Formula & Symmetry & System & Theory & Remark & Result & experimental value \\
\hline
ruthenium(VIII) oxide (RuO$_{4}$) & #15 & -1% biaxial strain in the (100) plane & HSE06+D3(BJ) & - & computed VBM–CBM gap 3.46 eV & - \\
Ag$_{5}$Zn$_{2}$ & #139 & - & MACE-MPA-0 (machine-learned potential) & - & VRH shear modulus G 23.56 GPa; Young's modulus E in the Hill approximation 64.18 GPa; elastic constant C$_{11}$ 118.6 GPa; elastic constant C$_{12}$ 46.90 GPa; elastic constant C$_{13}$ 70.55 GPa; elastic constant C$_{33}$ 85.40 GPa & - \\
Mg$_{2}$NbN$_{3}$ & #15 & on the lattice of Mg2SbN3 & PET-OMat-S (machine-learned potential) & - & VRH shear modulus G 63.02 GPa; Young's modulus E in the Hill approximation 160.8 GPa; ν$_{VRH}$ 0.276; polycrystalline longitudinal sound velocity 7.241 km s⁻¹; v$_{t}$ (polycrystal) 4.028 km s⁻¹; Debye temperature (elastic) 566.9 K & - \\
Ca$_{2}$BiNbO$_{6}$ & #12 & - & GLLB-SC & - & reciprocal of the direction-averaged inverse hole effective mass 0.615 m0 & - \\
Ga$_{4}$Al$_{4}$P$_{5}$As$_{3}$ & #25 & - & PBEsol & - & bulk elastic modulus 80 GPa & - \\
Ga2TeSe & - & sheet & HSEsol & - & computed minimum direct band gap 2.060 eV & - \\
chalcopyrite copper aluminum sulfide & #122 & +1% biaxial strain in the (110) plane & HSE06 & - & computed minimum direct band gap 3.129 eV; median of the optical transition energies 7.799 eV & unstrained CuAlS2 (I-42d): band gap 3.49 eV (300 K, optical) \\
MgCuSn2Sb4 & I-4 & - & PET-OMAD-S (machine-learned potential) & without LO-TO splitting & highest optical phonon frequency at Γ 272 1/cm & - \\
HfFeAs & #189 & on the lattice of NbFeAs & PBEsol & - & density of states within about 0.2 eV of the Fermi energy 0.699 states/eV per atom; VRH shear modulus G 116.6 GPa; Young's modulus E in the Hill approximation 303.2 GPa; elastic constant C$_{11}$ 379.9 GPa; elastic constant C$_{12}$ 166.5 GPa; elastic constant C$_{13}$ 200.2 GPa & - \\
LiNbIrGa & #216 & - & PBEsol & - & bulk elastic modulus 186 GPa & - \\
Ta$_{2}$OsIr$_{2}$NiZn$_{2}$ & #21 & P-4m2 order & PBEsol & - & volume per atom 14.3 Å^3/atom & - \\
silicon diselenide (SiSe$_{2}$) & #164 & - & HSE06+D3 & - & volume per atom 21.6 Å^3/atom & SiSe2 (Ibam): volume 28.28 Å³/atom (diffraction) \\
TiNi$_{2}$Si$_{6}$ & #164 & - & PBEsol & - & E$_{f}$ -0.42 eV/atom & - \\
xenon (Xe) & #225 & - & r2SCAN+D3(BJ) & - & median of the optical transition energies 10.77 eV & - \\
Ti$_{2}$CoPd$_{2}$Si$_{4}$ & #164 & - & MACE-MPA-0 (machine-learned potential) & - & elastic constant C$_{11}$ 208.2 GPa; elastic constant C$_{12}$ 127.1 GPa; elastic constant C$_{13}$ 134.4 GPa; elastic constant C$_{33}$ 222.3 GPa; elastic constant C$_{44}$ 0.02 GPa & - \\
Fe$_{7}$Al$_{2}$ & #164 & - & PET-OMat-S (machine-learned potential) & - & volume per atom 11.8 Å^3/atom & - \\
VSb$_{3}$Se$_{8}$ & #166 & - & vdW-DF2 & - & E$_{f}$ -0.25 eV/atom & - \\
Cu$_{3}$SbSe$_{4}$ & #121 & +2% uniaxial strain along [001] & r2SCAN & - & mean transverse strain ε$_{trans}$ -0.764 % & - \\
NbFe$_{2}$Pd$_{8}$ & #12 & - & r2SCAN & - & volume per atom 14.7 Å^3/atom & - \\
TiRh7 & Fm-3m & +2% biaxial strain in the (110) plane & r2SCAN & - & volume per atom 14.2 Å^3/atom & - \\
PdCu3Au & Cm & at 12 GPa & EAM (force field) & - & volume per atom 12.4 Å^3/atom & - \\
Y2BiS & Fd-3m & - & r2SCAN & - & density of states within about 0.4 eV of the Fermi energy 0.348 states/eV per atom & - \\
CsHgN$_{3}$O$_{6}$ & #146 & -4.5% biaxial strain in the (0001) plane & HSE06 & - & out-of-plane strain normal to (0001) 5.076 % & - \\
TiAg$_{5}$ & #123 & - & PBEsol & - & net magnetization 0.14 μB/atom & - \\
rubidium tetrathioarsenate (Rb$_{3}$AsS$_{4}$) & #217 & - & LDA & - & conduction-band effective mass 0.70 m0 & - \\
gray As & R-3m & +2.4% biaxial strain in the (0001) plane & PBEsol+D3(BJ) & - & volume per atom 20.4 Å^3/atom & unstrained As (R-3m): volume 21.52 Å³/atom (299 K, diffraction) \\
BaScCoO$_{6}$ & #149 & - & PBEsol & - & net magnetization 0.44 μB/atom & - \\
MoPt$_{2}$Se$_{5}$Te & #156 & - & rVV10 & - & E$_{f}$ -0.27 eV/atom & - \\
Pb8S5SeTe2 & P2/m & +4.5% uniaxial strain along [001] & r2SCAN & - & E(ε) − E(0) 9.309 meV/atom; longitudinal stress in uniaxial tension (+) or compression (−) 2.385 GPa & - \\
Sc2S2Te & Immm & - & r2SCAN & - & volume per atom 25.2 Å^3/atom & - \\
RbKCdO$_{2}$ & #107 & - & PBEsol+D3(BJ) & - & volume per atom 21.4 Å^3/atom & - \\
Co$_{2}$Ag & #139 & - & PBEsol & without LO-TO splitting & highest optical phonon frequency at Γ 268 1/cm & - \\